First-principles data

Li2O (P-3); r²SCAN; cell volume per atom: 7.7 Å³/atom; vs experimental value: Li2O (Fm-3m): volume = 8.26 Å³/atom (diffraction)
Ni2SiS4 (Fd-3m); r²SCAN; calculated E_g: 0.58 eV
Sn2PO4F (No. 14); the learned potential PET-MAD, at its own relaxed structure and not DFT's; mean atomic volume of the MLFF-optimized structure: 16.34 Å³/atom; formation energy ΔE_f with structures relaxed and evaluated by a machine-learned interatomic potential: -2.004 eV/atom; energy relative to competing phases from a machine-learning potential at its own optimized geometries: 67 meV atom⁻¹
GeSe4 (No. 81); r2SCAN+rVV10; net magnetization: 0.00 μ_B/atom